[r²SCAN] antiperovskite AlTi3N: modulus of rigidity = 30 GPa, modulus of elasticity in tension = 85 GPa
[r²SCAN] Ca2SrH4Te (#123): theoretical density = 3.44 g/cm³, decomposition energy (negative if stable) = 68 meV per atom, atomization energy per atom = 3.14 eV per atom
[r²SCAN] GaFe2Si (#225): calculated energy band gap = 0.00 eV
[r2SCAN+rVV10] TaFeTe3 (#11): ΔHf = -0.31 eV per atom
[GGA-PBE] Al3Zn9Ti2Zr4 (#166): max. atomic moment = 0.82 μB, spontaneous magnetization = 0.15 T, magnitude of the spin polarisation P at the Fermi energy = 33 %, E(lowest non-FM order) − E(FM) = 2 meV per magnetic atom
[r²SCAN] AlMg2Si2N5 (#4): ΔHf = -1.39 eV per atom
[vdW-DF-cx] thulium oxyiodide (TmOI) (#129): average volume per atom = 22.4 Å³ per atom; vs observed: volume 23.08 Å³/atom (diffraction)
[HSE] Tl2PdI4Cl2 (Pc): calculated minimum vertical gap between the valence and conduction bands = 1.04 eV
[r²SCAN] Al4Ni3Sc2Si6 (#139): magnetic moment per atom = 0.00 μ_B/atom
[r²SCAN] AuGaO2 (P63/mmc): modulus of rigidity = 60 GPa, modulus of elasticity in tension = 162 GPa
[PBEsol+DMFT at 600 K] RuMnLiBr6 (#149), double counting: following, kelvin: 600: magnetic-ion share of the DOS at whichever edge of that gap has the smaller share = 75 %
[r2SCAN+rVV10] V2LiF6 (#163): max. atomic moment = 1.99 μB, spontaneous magnetization = 0.61 T, magnitude of the spin polarisation P at the Fermi energy = 100 %, E(lowest non-FM order) − E(FM) = 7 meV per magnetic atom
[HSE] CdPbTl2Se4 (#121): calculated energy band gap = 0.46 eV
[r2SCAN+rVV10] U2OSe2 (Pnma): theoretical density = 9.31 g/cm³, decomposition energy (negative if stable) = 55 meV per atom, atomization energy per atom = 6.26 eV per atom, DOS(EF) = 0.05 per eV per atom
[GGA-PBE] CuSnF6 (P-1): max. atomic moment = 0.75 μB, spontaneous magnetization = 0.10 T, E(lowest non-FM order) − E(FM) = 1 meV per magnetic atom
[r²SCAN] GaLi2BO4 (#82): ΔHf = -2.36 eV per atom